First-principles data

Task: estimate the DFT (r2SCAN) result for RhAsTe [Pmn2<sub>1</sub>, #31].
Answer: compression modulus 124 GPa

Q: What does DFT (r2SCAN) give for Na<sub>3</sub>VO<sub>8</sub> [I-42m, #121]?
A: The Γ-point frequency of the computational cell's topmost phonon branch is 959.6 1/cm.

Q: What does rev-vdW-DF2 give for zirconium monosulfide [P4/nmm, #129]?
A: The mean atomic volume is 17.9 A^3/atom.
In the lab, it shows a volume of 19.88 Å³/atom (diffraction).

Q: What does DFT-PBEsol give for Si [Ia-3] (+0.5% biaxial strain in the (110) plane)?
A: The strain energy is 0.531 meV per atom and the average in-plane stress (tensile positive) is 1.003 GPa.

Task: estimate the DFT (r2SCAN) result for InGa<sub>5</sub>BAs<sub>7</sub> [R3m, #160] (uniaxial strain ∥ [0001]: +3%).
Answer: lowest q = 0 optical phonon frequency ν<sub>opt</sub> (minus sign if imaginary) 34.64 1/cm

Q: What does DFT-PBEsol give for MgHfCoGa [F-43m, #216]?
A: The stiffness matrix element C44 is 73.19 GPa, the Poisson's ratio from the Hill-averaged bulk and shear moduli is 0.327, the longitudinal sound velocity v<sub>l</sub> (polycrystalline) is 4.569 km/s, the isotropic aggregate V<sub>S</sub> is 2.316 km/s and the Debye temperature from elastic constants is 310.1 K.

Q: What does DFT (r2SCAN) give for VSbO<sub>5</sub> [P4/nmm, #129]?
A: The relative permittivity ε<sub>r</sub> (electronic contribution, averaged over directions) is 4.407 and the static refractive index n(0) averaged over directions is 2.099.

Task: estimate the MS0 result for BaCa<sub>2</sub>O<sub>3</sub> [Immm, #71].
Answer: mean atomic volume 17.2 A^3/atom

Q: What does hybrid DFT (HSE06) give for Cs2PoBrCl5 [I4mm] (+3% biaxial strain parallel to (100))?
A: The calculated VBM–CBM gap is 3.99 eV.

Q: What does rev-vdW-DF2 give for HfRuIrAl [F-43m]?
A: The mean atomic volume is 15.3 A^3/atom.

Task: estimate the hybrid DFT (HSE06) result for K2YBiSeS3 [Pm].
Answer: heat of formation -1.44 eV per atom

Task: estimate the MS-PBEl result for Ga2Ag2SeSTe2 [P1].
Answer: hole effective mass (harmonic mean over directions) 0.174 m_0

Task: estimate the hybrid DFT (HSE06) result for MgTi<sub>2</sub>W [P4/mmm, #123].
Answer: compression modulus 104 GPa

Task: estimate the hybrid DFT (HSE06) result for KNaTl<sub>2</sub>Cl<sub>4</sub> [P2/m, #10] (using the KNaTl<sub>2</sub>Br<sub>4</sub> cell parameters).
Answer: calculated VBM–CBM gap 4.49 eV

Task: estimate the DFT (r2SCAN) result for Li<sub>4</sub>AgAu<sub>3</sub>Se<sub>4</sub> [C2/m, #12] (using the Li<sub>4</sub>AgAu<sub>3</sub>S<sub>4</sub> cell parameters) (remark: without LO-TO splitting).
Answer: highest phonon wavenumber at q = 0 (without LO–TO splitting) 458 1/cm

Task: estimate the hybrid DFT (HSE06) result for BiGeSbSe<sub>4</sub> [R3m, #160].
Answer: electron effective mass m* 0.49 m_0

Task: estimate the DFT (r2SCAN) result for TaMoIr<sub>10</sub> [C2/m, #12].
Answer: lattice parameter a 7.747 angstrom, lattice constant b 7.767 angstrom, lattice parameter c 6.104 angstrom, calculated density 20.97 g/cm^3, mean nearest-neighbor separation 2.698 angstrom and angle β between the conventional lattice vectors a and c 108.5 °

Q: What does DFT-PBEsol give for ZrIrAl [P63/mmc]?
A: The lowest q = 0 optical phonon frequency ν<sub>opt</sub> (minus sign if imaginary) is -108.4 1/cm.

Task: estimate the hybrid DFT (HSE06) result for ordered Hf<sub>0.5</sub>Ti<sub>0.5</sub>Ge [R-3m, #166].
Answer: calculated VBM–CBM gap 0.00 eV

Task: estimate the DFT-PBEsol result for Mg<sub>2</sub>ZnTe<sub>3</sub> [Cmc2<sub>1</sub>, #36].
Answer: mean bond length at the Mg site for 4-fold coordination 2.789 angstrom

Q: What does r2SCAN-L give for Na<sub>2</sub>TeCl<sub>4</sub>I<sub>2</sub> [I4/m, #87] (remark: doubtful)?
A: The hole effective mass (harmonic mean over directions) is 0.213 m_0.

Q: What does PBEsol+SOC give for VZr2Se3S3 [P1]?
A: The net magnetization is 0.11 μB/atom.

Task: estimate the DFT-PBEsol result for cristobalite-type PNO [I2<sub>1</sub>2<sub>1</sub>2<sub>1</sub>, #24].
Answer: lowest q = 0 optical phonon frequency ν<sub>opt</sub> (minus sign if imaginary) 215.5 1/cm, relative permittivity ε<sub>r</sub> (electronic contribution, averaged over directions) 3.233 and static refractive index n(0) averaged over directions 1.798

Task: estimate the SevenNet-0 (machine-learned potential) result for NdSF [Cmme, #67].
Answer: mean atomic volume 18.2 A^3/atom
Experimentally, NdSF (P4/nmm) has a volume of 17.76 Å³/atom (diffraction).